Computed values

Calculations on MnFeSi4 [#123] with TM yield a V/N of 12.4 Å³/atom.

Calculations on GeSi4C5 [#82] with GGA-PBEsol yield a V/N of 10.6 Å³/atom.

Calculations on Ti2FeH2 [#139] with r²SCAN+rVV10 yield a V/N of 9.3 Å³/atom.

Calculations on Cs3RbAu2HCl [#6] with PET-OMat-S (machine-learned potential) yield a V/N of 43.9 Å³/atom.

Calculations on MgCdHgZnS4 [#6] with MACE-MPA-0 (machine-learned potential) yield a V/N of 24.1 Å³/atom.

Calculations on MoPt [#129] with r²SCAN yield a V/N of 15.4 Å³/atom.

With PET-OMAD-S (machine-learned potential), we obtain for Y3PdZn2 [#164] a V/N of 21.4 Å³/atom.

With PET-OMat-S (machine-learned potential), we obtain for TiZr4 [#87] a V/N of 22.1 Å³/atom.

As measured, InSb (F-43m) has a volume of 34.12 Å³/atom (diffraction). With PET-OMAD-S+D3(BJ) (machine-learned potential), we obtain for indium monoantimonide a V/N of 33.3 Å³/atom.

With PET-OMAD-S (machine-learned potential), we obtain for AlZr6Sn [#187] a V/N of 21.0 Å³/atom.

Calculations on SrNi2As2 [I4/mmm] (+3% biaxial strain in the (100) plane) with MACE-MPA-0 (machine-learned potential) yield a V/N of 18.8 Å³/atom.

In the lab, unstrained Cu2ZnSnS4 (I-4) shows a volume of 20.02 Å³/atom (293 K, diffraction). Calculations on copper zinc tin sulphide [#121] (+1.5% [100] uniaxial strain) with GGA-PBEsol yield a V/N of 19.5 Å³/atom.

With r²SCAN, we obtain for Sr2Nb2Se7 [#36] a V/N of 28.0 Å³/atom.

Calculations on Ga3AlAsSb3 [P3m1] with r²SCAN yield a V/N of 27.5 Å³/atom.

With GGA-PBEsol, we obtain for InGa3As2Bi2 [#38] a V/N of 28.4 Å³/atom.

In experiments on TiIr3 (Pm-3m), the volume is 14.21 Å³/atom (diffraction). Calculations on L12 TiIr3 [#221] with GGA-PBEsol yield a V/N of 14.1 Å³/atom.

Calculations on CrTe2 [P63/mmc] with rVV10 (remark: not the ground state; doubtful) yield a V/N of 25.4 Å³/atom.

Calculations on AgHg2GaS4 [#121] ((001) biaxial strain, ε = +2%) with HSE yield a V/N of 24.1 Å³/atom.

With r²SCAN, we obtain for SnSi6C [#6] ((100) biaxial strain, ε = -2.25%) a V/N of 17.9 Å³/atom.

With OFR2, we obtain for Ta3Ru [#225] a V/N of 16.4 Å³/atom.

Calculations on alpha-elemental nitrogen [#205] (pressure: 3 GPa) with rev-vdW-DF2 yield a V/N of 15.5 Å³/atom.

Calculations on CuInSSe [#24] with r²SCAN yield a V/N of 22.8 Å³/atom.

Calculations on In3PtSn8 [#221] with HSE yield a V/N of 28.5 Å³/atom.

Calculations on In5SnBi3Te [#1] with MACE-MPA-0+D3(BJ) (machine-learned potential) yield a V/N of 36.9 Å³/atom.

With BEEF-vdW, we obtain for FrIrF6 [R-3] a V/N of 20.2 Å³/atom.

Experiment gives Cu2S (P43212) a volume of 15.02 Å³/atom (diffraction). Calculations on Cu2S [Pn-3m] with HSE yield a V/N of 20.5 Å³/atom.

Calculations on FrBe2BO3F2 [R32] with GGA-PBEsol yield a V/N of 14.0 Å³/atom.

With rMS-RPBEl, we obtain for InAl2N3 [#164] a V/N of 9.9 Å³/atom.

With r²SCAN, we obtain for MoPd4 [#166] ((0001) biaxial strain, ε = -0.75%) a V/N of 14.8 Å³/atom.

With LDA, we obtain for As4Te4SeS [#10] a V/N of 25.0 Å³/atom.

Experiment gives FeS2 (Pnnm) at ambient pressure a volume of 13.61 Å³/atom (diffraction). Calculations on orthorhombic ferrous disulfide (pressure: 4 GPa) with LDA yield a V/N of 12.4 Å³/atom.

Calculations on VRuIrGa [#216] with LDA yield a V/N of 13.1 Å³/atom.